At the OFR2 level, silver zinc aluminum telluride (Ag₂ZnAlTe₄) [Ama2] shows a calculated bandgap of 0.00 eV. According to HSE06+D3(BJ), titanium tantalum vanadium sulfide (TiTa₂VS₈) [P2/m] has a calculated bandgap of 0.00 eV. According to DFT-PBEsol, potassium titanium nitride (K₂TiN₂) [P3̄m1] (under biaxial strain of -2.4% in the (0001) plane) has a calculated bandgap of 0.00 eV. At the B3PW91 level, alpha-nickel molybdate (under biaxial strain of +1.6% in the (100) plane) shows a calculated bandgap of 4.34 eV. Measurements on unstrained NiMoO4 (C2/m) find a band gap of 2.2 eV. According to DFT-HSE06, V3Pb [Cmcm] has a calculated bandgap of 0.00 eV. Experimentally, V3Pb (A15, Pm-3n) has a band gap of 0 eV (a metal, no gap). According to GW (G0W0 from r2SCAN), Ga8Se5S3 [P3m1] (at 2 GPa) has a calculated bandgap of 1.97 eV. At the DFT-HSE06 level, CoSb2-type iridium pernitride (under uniaxial strain of -1% in the [010] direction) shows a calculated bandgap of 1.05 eV. According to HISS, intermetallic Ba₂NiAl [R3m] has a calculated bandgap of 0.00 eV. According to DFT-r2SCAN, hafnium zirconium palladium antimonide (Hf₃Zr₃PdSb₂) [P6̄2m] (under biaxial strain of +1.5% in the (0001) plane) has a calculated bandgap of 0.00 eV. At the EV93 level, Pb₄SnSTe₄ [I4/mmm] (under uniaxial strain of -0.8% in the [001] direction) shows a calculated bandgap of 0.60 eV. At the rev-vdW-DF2 level, seifertite (SiO2) [Pbcn] shows a calculated bandgap of 5.84 eV. In the lab, SiO2 (phase not stated) shows a band gap of 9.0 eV (300 K). At the DFT-PBEsol level, Ta₃Si₄Ge₂ [C2] (using the V₃Si₄Ge₂ cell parameters) shows a calculated bandgap of 0.00 eV. At the BEEF-vdW level, ZnTa₂O₆ (zinc tantalate) [P4₂/mnm] shows a calculated bandgap of 2.91 eV. When ZnTa2O6 (Pbcn) is measured, the band gap is 4.36 eV. At the r2SCAN+D3(BJ) level, Ga₅Al₃TeSe₇ [P3m1] (at 1.5 GPa) shows a calculated bandgap of 0.70 eV. At the HSE06+D3(BJ) level, Te₃As₄ [R3̄m] (under uniaxial strain of +3% in the [0001] direction) shows a calculated bandgap of 0.00 eV. At the HSE06+D3(BJ) level, C₆H₂B₂Cl₂O₄ [P1̄] (at 4 GPa) shows a calculated bandgap of 3.96 eV. According to MVS, InGaAlTe3 [Cm] (+2.4% biaxial strain in the (001) plane) has a calculated bandgap of 2.01 eV. At the DFT-HSE06 level, intermetallic W₄ReMo₃Sn₄ [Amm2] (under biaxial strain of -1.5% in the (100) plane) shows a calculated bandgap of 0.00 eV. At the GW (G0W0 from PBE) level, CaC2 [I4/mmm] (-3.6% biaxial strain in the (110) plane) shows a calculated bandgap of 2.69 eV. According to GW (G0W0 from PBE), SnSSe [P6₃mc] (+3% (0001) biaxial strain, out-of-plane dimension fixed) has a calculated bandgap of 1.36 eV. In experiments on SnSSe (alloy, P-3m1), the band gap is 1.59 eV (nanostructure, diffuse reflectance). According to AM05, intermetallic LaAu₂Li₂ [I4/mmm] (+1.6% (001) biaxial strain, out-of-plane dimension fixed) has a calculated bandgap of 0.00 eV. According to HSE06@PBE, SnGe₂SeTe₂ [Cm] (under uniaxial strain of +0.75% in the [010] direction) has a calculated bandgap of 0.60 eV. According to DFT-HSE06, ScGa2YN4 [Pmm2] has a calculated bandgap of 2.45 eV. According to B3LYP, C₁₀H₁₀FeN₄O₁₀ [P1̄] has a calculated bandgap of 2.74 eV. According to DFT-r2SCAN, zirconium tantalum aluminum carbide (Zr₃Ta₂AlC₂) [P3m1] has a calculated bandgap of 0.00 eV. According to MGGAC, In₄AlP₄Sb [Imm2] has a calculated bandgap of 1.35 eV. According to DFT-r2SCAN, intermetallic RuRh₂In₃ [P4/mmm] has a calculated bandgap of 0.00 eV. At the mTASK level, GaAl4P4Bi [R3m] (remark: doubtful: the gap is so narrow that the bands may be crossed or inverted) shows a calculated bandgap of 0.12 eV. At the mBJ level, Zn3V2O8 [C2/m] shows a calculated bandgap of 3.63 eV. In the lab, Zn3V2O8 (Cmce) shows a band gap of 2.96 eV (powder, UV-vis absorption edge with integrating sphere). According to DFT-HSE06, cesium rubidium potassium chloride (CsRbK₄Cl₆) [C2/m] (using the CsRbK₄Br₆ cell parameters) has a calculated bandgap of 5.84 eV. At the v2-sregTM level, intermetallic Fe₄CoAl₂ [R3̄m] shows a calculated bandgap of 0.00 eV. At the rSCAN level, thallium cadmium chromium chloride (TlCdCrCl₆) [P312] shows a calculated bandgap of 2.36 eV.